Simulation summary

1. alpha-Sc: PBEsol, Reuss's bound at 300 K, on the crystal relaxed again in that bulk modulus 55 GPa [experiment: bulk modulus 56.7 GPa (298 K)]
2. L21 GaMnRu2: revTPSS spin moment at the Mn site 2.48 Bohr magnetons
3. TiAu2 (I4/mmm): DFT (PBEsol) (remark: in its own antiferromagnetic order) net magnetic moment μ 0.0 μB per atom
4. mixed-valence perovskite AuCsCl3, structure relaxed with r2SCAN+rVV10: G₀W₀@r2SCAN, plus r2SCAN's shift by spin-orbit coupling calculated bandgap 1.1 eV
5. Cr2HgS4 (Fd-3m): DFT (PBE) heat of formation -0.6 eV atom⁻¹
6. forsterite (Mg2SiO4) (Pnma): PBE0 heat of formation -2.9 eV atom⁻¹ [experiment: formation enthalpy -2174 kJ/mol (298 K)]
7. In5CoCe (P4/mmm): revPBE+D3 elastic stiffness c33 141 GPa, elastic stiffness c44 44.3 GPa, elastic stiffness c66 52.3 GPa
8. Ni3MgC (Pm-3m): r2SCAN+D3 heat of formation -0.1 eV atom⁻¹
9. MnNa2Ge2Se6 (I4/mcm): SCAN calculated minimum vertical gap between the valence and conduction bands 1.64 eV
10. titanite-type CaSi2O5: AM05 G_iso 76.7 GPa, aggregate Young's modulus 199 GPa, Poisson coefficient ν in the isotropic approximation 0.300, elastic stiffness c11 249 GPa, elastic stiffness c12 85.8 GPa, elastic stiffness c13 87.3 GPa
11. Th2S3 (Pnma): HSEsol a 10.754 Å, cell parameter along the b axis 3.896 Å, cell parameter along the c axis 10.777 Å [experiment: a = 10.99, b = 3.96, c = 10.85 Å (diffraction, on the paper's own axes)]
12. shcherbinaite (V2O5): DFT (r2SCAN) heat of formation -2.4 eV atom⁻¹ [experiment: formation enthalpy -373 kcal/mol (298 K)]